Computed values

In experiments on Sc (P63/mmc), the longitudinal speed of sound is 5.57 km/s, the transverse speed of sound is 3.07 km/s (polycrystal, transducer transit time) and the Debye temperature is 360 K (calorimetric, low-temperature limit). At the PET-OMat-S (machine-learned potential) level, Sc [Fm-3m] shows an aggregate compressional wave velocity VP of 5.023 km/s, a polycrystalline transverse sound velocity of 2.600 km/s and a θD^el of 297.7 K.